First-principles data

RhCo [No. 187] was studied in PBEsol (remark: doubtful), where its mean density of states in a window of roughly ±0.2 eV centred on EF equals 1.237 states/eV per atom.
Within MACE-MPA-0 (machine-learned potential), HfZr2N3 [No. 164] is found to have a formation energy of -1.78 eV per atom.
Na3In2CoO6(010) [No. 12] (9.4 Å thick layer) was studied in PBEsol, where its electron affinity (EA) equals 3.21 eV.
Within MACE-MPA-0 (machine-learned potential), Cu2NiSn [No. 40] is found to have a formation energy of -0.06 eV per atom. Experiment gives Cu2NiSn (alloy, Fm-3m) a formation enthalpy of -56.39 kJ/mol (298 K, tin solution drop calorimetry).
TaW(010) [No. 65] (13.9 Å thick layer) was studied in PBE, where its mean NN distance equals 2.762 angstrom, its film thickness (nucleus to nucleus) equals 11.57 angstrom and its smallest interatomic separation equals 2.699 angstrom.
Within LDA, a freestanding sheet of SnCuO2 [No. 99] (number of layers: 3) (remark: doubtful: it includes the strain energy of another functional's geometry) is found to have a cleavage energy Ecl of 0.18 J/m2.
Within PBE, a neutral V_N center in HfNbN2 [No. 156] (36 atoms per supercell) is found to have an average displacement of first-nearest-neighbor atoms away from the defect site of 0.002 angstrom and a greatest distance moved by any host atom of 0.073 angstrom.
A neutral Li_i center in rutile GeO2 (24-atom supercell, O-rich conditions) was studied in PBEsol, where its defect formation energy equals 0.40 eV.
MoFe2B4 [No. 71] was studied in r2SCAN, where its net magnetic moment μ equals 0.28 μB per atom.
NiAs-type CrTe(11-20) (10.1 Å thick layer) was studied in r2SCAN, where its mean density of states in a window of roughly ±0.4 eV centred on EF equals 0.466 states/eV per atom, its spin polarisation of the electronic states near the Fermi level equals 58.59 % and its largest single-site spin moment (m_max) equals 3.686 μ_B.
The (100) surface of orthorhombic NiGe [Pnma] (10.7 Å film) was studied in PBEsol, where its mean NN distance equals 2.343 angstrom, its film thickness (nucleus to nucleus) equals 9.903 angstrom and its smallest interatomic separation equals 2.307 angstrom.
Within LDA, a neutral Na_Br center in ordered NaCl0.5Br0.5 [No. 166] (28 atoms per supercell) is found to have an average displacement of first-nearest-neighbor atoms away from the defect site of 0.148 angstrom and a greatest distance moved by any host atom of 0.150 angstrom.